DFT results

Mg2CdHgSe4 in I-4 was studied in HISS+SOC, where its theoretical band gap equals 2.35 eV. Within r2SCAN meta-GGA, YNiAs in P-6m2 is found to have a resistivity times mean free path, ρλ (in the basal plane) of 16.73 10⁻¹⁶ Ω m² and a resistivity times mean free path, ρλ (along c) of 15.95 10⁻¹⁶ Ω m². Within r2SCAN meta-GGA, BaPdGe3 in I4mm (uniaxial strain ε = -3% along [110]) (remark: without LO-TO splitting) is found to have a highest zone-center phonon frequency of 208 cm-1. In3Al2P2As3 in R3m (with the lattice vectors of In3Ga2P2As3) was studied in HSE06 hybrid DFT, where its theoretical smallest direct gap equals 1.373 eV. Rb2TeBr3Cl3 in Cm was studied in DFT-LDA, where its formation energy equals -1.43 eV/atom. Within PET-OMat-S (machine-learned potential), Co3Ag2Cu3 in P3m1 is found to have a shear modulus (Hill average) of 42.45 GPa, a Young's modulus (Hill average) of 115.5 GPa, an elastic constant C11 of 224.4 GPa, an elastic constant C12 of 128.7 GPa, an elastic constant C13 of 81.53 GPa and an elastic constant C33 of 211.7 GPa. Within PET-OMat-S (machine-learned potential), In3Al2P3Sb2 in R3m (with the lattice vectors of In3Al2As3Sb2) (remark: without LO-TO splitting) is found to have a highest zone-center phonon frequency of 378 cm-1. RaAuSF in P4/nmm was studied in HSE06 hybrid DFT, where its theoretical band gap equals 1.25 eV. MgNiP in P-6m2 was studied in DFT-LDA, where its volume equals 14.1 Å³/atom. Within DFT-LDA, Cu3AsSe4 in P-43m is found to have a volume of 20.3 Å³/atom. BaNiZnBr6 in P312 was studied in TASK (remark: doubtful), where its mean electron effective mass equals 4.53 m_e. wurtzite CdSe in P6_3mc was studied in GGA-PBEsol, where its volume equals 28.3 Å³/atom. Measurements on it find a volume of 28.05 Å³/atom (diffraction). LaZnN in P42/mmc was studied in BEEF-vdW, where its theoretical band gap equals 0.00 eV. Within HSE06 hybrid DFT, Au2CdSiTe4 in I-4 is found to have a theoretical band gap of 0.55 eV. Within DD-RSH-CAM+SOC, FrRb2Br3 in P-3m1 is found to have a theoretical band gap of 7.14 eV. Ti5VAl2C4 in P-3m1 was studied in PBEsol+DMFT, where its largest lasting moment of a d shell in the paramagnet equals 0.123 μB, its largest instantaneous moment of a d shell equals 1.740 μB and its mass enhancement of the quasiparticles equals 1.109. MgAu2Sn in P4/mmm was studied in WC, where its theoretical band gap equals 0.00 eV. CaAg2SiTe4 in I-42m was studied in PET-OMat-S+D3(BJ) (machine-learned potential) (remark: doubtful: it relaxed to a cell whose proportions differ from the given one's by over 8%), where its shear modulus (Hill average) equals 11.17 GPa, its Young's modulus (Hill average) equals 30.42 GPa, its elastic constant C11 equals 68.63 GPa, its elastic constant C12 equals 42.41 GPa, its elastic constant C13 equals 34.02 GPa and its elastic constant C33 equals 30.86 GPa. Sc2Zn2AsSbO2 in P4mm was studied in r2SCAN meta-GGA, where its formation energy equals -1.75 eV/atom. Within GGA-PBEsol, B6P2AsSb3 in P3m1 is found to have a volume of 15.0 Å³/atom. Within TM, CaGeIn4Se8 in R3m (with the lattice vectors of CaGeIn4S8) (remark: doubtful: a control may not isolate what it is meant to, or may not be quite as described) is found to have a density of states within about 0.4 eV of the Fermi level of 0.142 states/eV per atom. Ti in P6/mmm (uniaxial strain ε = -1.2% along [1-100]) was studied in spline MEAM (force field) (remark: without LO-TO splitting), where its highest zone-center phonon frequency equals 214 cm-1. V4Ni in Fmmm was studied in PET-OMat-S (machine-learned potential), where its highest zone-centre vibration of the computed cell equals 295.9 cm⁻¹. TiCu2Zn in F-43m was studied in SevenNet-0 (machine-learned potential), where its shear modulus (Hill average) equals 28.67 GPa, its Young's modulus (Hill average) equals 80.76 GPa, its elastic constant C11 equals 165.2 GPa, its elastic constant C12 equals 137.6 GPa, its elastic constant C44 equals 46.58 GPa and its Poisson's ratio (Hill average) equals 0.408. Within WC, diamond cubic Sn is found to have a density of states within about 0.2 eV of the Fermi level of 0.080 states/eV per atom. NdNi4Cd in F-43m was studied in GGA-PBEsol, where its net magnetic moment equals 0.38 μB/atom. ScSn2TaO6 in Amm2 was studied in r2SCAN meta-GGA, where its transverse speed of sound in a polycrystal equals 2.482 km/s and its elastic Debye temperature equals 344.6 K. Mg4GaSn in P4/mmm was studied in GGA-PBEsol, where its formation energy equals -0.14 eV/atom. Within HISS, MnMgC2O6 in R-3 is found to have a theoretical band gap of 6.66 eV. Within GGA-PBEsol, Zr2N in P-3m1 is found to have a resistivity times mean free path, ρλ (in the basal plane) of 9.871 10⁻¹⁶ Ω m², a resistivity times mean free path, ρλ (along c) of 8.115 10⁻¹⁶ Ω m² and an energy relative to the P42/mnm structure of 58.69 meV/atom. Within HISS, MgScSi2 in P4/mmm is found to have a density of states within about 0.2 eV of the Fermi level of 0.386 states/eV per atom, a mean Fermi velocity of 7.348 10⁵ m/s, a shear modulus (Hill average) of 39.51 GPa, a Young's modulus (Hill average) of 102.9 GPa, an elastic constant C11 of 109.9 GPa and an elastic constant C12 of 73.21 GPa. Within N12, BaSrN6Cl2 in Pm is found to have a volume of 18.0 Å³/atom.